ordered In0.5GaAl0.5O3 in C2/c, no. 15, O self-interstitial (O(i)) / the study of a defect (r²SCAN, against HSE06's band edges) / defect's formation energy in mid-gap, under the growth that favours it 3.17 eV / interstitial's formation energy in mid-gap, from its element 2.07 eV
Ba3NiO4 (0001) surface in R-3c, no. 167 / r2SCAN (remark: with the H2O split) / adsorption energy of H2O on a metal or metalloid ion -2.60 eV
Cu6Zn3Sn3Se4S8 in Cm, no. 8, Ru substitutional on Cu (Ru(Cu)) / r²SCAN, against HSE06's band edges / defect's donor level, below the conduction-band bottom 0.32 eV / defect's deepest level, from the nearer band edge 0.32 eV / peak of the defect's emission 0.51 eV / defect's classical barrier to capture 0.75 eV
orthorhombic SmCrO3 / r²SCAN, with HSE06's ε∞ / static dielectric constant 16; vs measured: static permittivity = 23.7 (polycrystal, impedance spectroscopy)